First-principles data

At the r2SCAN level, La2ScCrO6 (C2/c) shows a largest altermagnetic splitting of 0.25 eV, a mean altermagnetic splitting of 0.027 eV and a lead of the best altermagnetic order over the best other of 8.0 meV per magnetic atom. According to r²SCAN+rVV10, NaMg3InTe5 (C222_1) has a net magnetic moment of 0.0 μB/atom. According to r²SCAN+U+rVV10 fit to orders, mean field, MgNiO2 (P4/mmm) has a mean-field Néel temperature by the fit to orders of 501 K. According to r²SCAN+D4, SiC3H9Cl (P21/m) has a calculated band gap of 6.4 eV. According to r2SCAN, Th2ZrO6 (Immm) has a volume of 13 Å³/atom. According to PBE, Ba2Lu3F13 (C2/m) has a calculated least direct gap of 6.36 eV. According to r2SCAN, Cs5AuSn4 (I-4) (ISPIN = 1) has a formation energy of -0.4 eV/atom. In the lab, MgSO4·H2O (C2/c) shows a density of 2.57 g/cm³. According to PBE, kieserite (MgSO4·H2O) has a density of 2.46 g/cm³, an energy above competing phases of -26 meV/atom and a cohesive energy of 4.40 eV/atom. At the r²SCAN+rVV10 level, CsCrCl2F (I4/mcm) shows a largest atomic moment of 3.07 μB, a magnetisation of 0.00 T and a lead of parallel spins over the best other order of -17.8 meV per magnetic atom. At the r2SCAN level, TiNi4P2 (P42/mnm) shows a formation energy of -0.7 eV/atom. At the r²SCAN+U level, Ca5Mn3As2F10 (Cm) (remark: the magnetic order is undecided) shows a largest atomic moment of 4.25 μB and a magnetisation of 0.19 T. At the HSE06 level, thallium hafnium chloride (Tl2HfCl6) (P2_1/c) shows a calculated band gap of 4.9 eV. According to r2SCAN, TaNiB (P-62m) has a formation energy of -0.6 eV/atom. At the r2SCAN level, Sr3Os2Tc2O12 (C2) shows a largest atomic moment of 1.30 μB and a magnetisation of 0.00 T. According to r²SCAN+rVV10, Tl2Cd3(CN2)4 (C2/m) has a volume of 15 Å³/atom. According to r2SCAN, Tl3SbS3 (R3m) has an electronic permittivity by r2SCAN of 9.13. At the r²SCAN+rVV10 level, Cs4SnF6 (Cm) shows a density of 4.78 g/cm³ and a cohesive energy of 3.91 eV/atom. According to r²SCAN+rVV10, CsAlTi2O6 (I4_1/a) has a density of 3.20 g/cm³, an energy above competing phases of 70 meV/atom and a cohesive energy of 6.28 eV/atom. According to r2SCAN, Li2TiGeO5 (P-1) has a volume of 10 Å³/atom. At the r2SCAN level, GdRh5H3 (P-6m2) shows a density of 10.44 g/cm³, a cohesive energy of 4.46 eV/atom and a states at Fermi level of 0.73 per eV per atom. According to DD-r²SCANH, NaAlSiS4 (I-4) has an excess of the least direct gap over the band gap by DD-r2SCANH of 0.09 eV. At the r2SCAN level, pyrochlore gadolinium hafnate shows a largest atomic moment of 6.86 μB, a magnetisation of 0.00 T and a lead of parallel spins over the best other order of -2 meV per magnetic atom. At the PBE level, RbScO2 (R-3m) shows a formation energy of -2.6 eV/atom. According to vdW-DF-cx, Ca3Bi2Br6 (R-3m) has a volume of 34 Å³/atom. At the PBEsol level, UB3C3 (Pm-3n) shows an energy to lift an f electron into the empty bands, in the Hubbard-I limit of 1.6 eV. At the r2SCAN level, LaNpN3 (Imma) shows a net magnetic moment of 0.0 μB/atom. At the r2SCAN level, RbInGeTe4 (I-4) shows a volume of 41 Å³/atom. According to PBE, Ge4Te2SeS (R3m) has a calculated band gap of 0.5 eV. At the the learned potential PET-OMATPES, at its own relaxed structure and not DFT's level, Ba5Co2O6I2 (Pm) shows a volume in a learned potential, at its own relaxed structure of 27.91 Å³ per atom, a formation energy in a learned potential, at its own relaxed structures of -2.176 eV per atom and an energy above rivals in a learned potential, at its own relaxed structures of 144 meV per atom. When CsGaCl4 (Pnma) is measured, the volume is 32.73 Å³/atom (diffraction). At the optB86b-vdW level, cesium tetrachlorogallate (CsGaCl4) (Pmn2_1) shows a volume of 33 Å³/atom. At the a test of r²SCAN+U+rVV10's magnetic order (no splitting calculated) level, sodium hexachlorotitanate(III) (Na3TiCl6) (P2_1/c) shows a mean altermagnetic splitting in HSE06 of 0.000 eV. According to r2SCAN, Na5Zr2F13 (C2/m) has a calculated band gap of 7.0 eV.